## chalcopyrite ZnGeP$_{2}$ (I$\bar{4}$2d)
HSE results
calculated VBM–CBM gap: 1.93 eV
experimental value: band gap 2.2 eV (chalcopyrite, 0 K, direct)

## PbMoO4 (Cmcm)
HSE results
calculated VBM–CBM gap: 4.39 eV

## GaNHF (P3m1)
HSE results
calculated VBM–CBM gap: 5.14 eV

## CuScSeS (P3m1)
HSE results
calculated VBM–CBM gap: 1.65 eV

## PtGeS (Pmn2$_{1}$)
HSE results
calculated VBM–CBM gap: 0.68 eV

## NaGa$_{2}$ (P6/mmm)
r²SCAN results
calculated VBM–CBM gap: 0.00 eV

## Ti$_{7}$Rh$_{9}$ (C2/m)
r²SCAN results
calculated VBM–CBM gap: 0.00 eV

## γ-CuI
r²SCAN results
calculated VBM–CBM gap: 1.67 eV
experimental value: band gap 3.1 eV (approximate value)

## SrNb$_{2}$O$_{6}$ (C2/m)
HSE results
calculated VBM–CBM gap: 5.21 eV
experimental value: SrNb2O6 (P21/c): band gap 4.18 eV (powder, UV-vis diffuse reflectance absorption edge)

## LiTaS$_{2}$ (P2$_{1}$/m)
HSE results
calculated VBM–CBM gap: 0.00 eV

## MoPTe (P63/mmc)
HSE results
calculated VBM–CBM gap: 1.27 eV

## SrSn$_{2}$As$_{2}$ (R$\bar{3}$m)
HSE results
calculated VBM–CBM gap: 0.05 eV

## Cs$_{2}$AgIrF$_{6}$ (Fm$\bar{3}$m)
DD-RSH-CAM with spin-orbit coupling results
calculated VBM–CBM gap: 6.29 eV

## InGeSbO6 (P312)
HSE results
calculated VBM–CBM gap: 3.56 eV

## KNaAu$_{2}$H$_{6}$ (I$\bar{4}$m2)
HSE results
calculated VBM–CBM gap: 1.68 eV

## Y$_{2}$GeO$_{5}$ (C2/c)
r²SCAN results
calculated VBM–CBM gap: 4.81 eV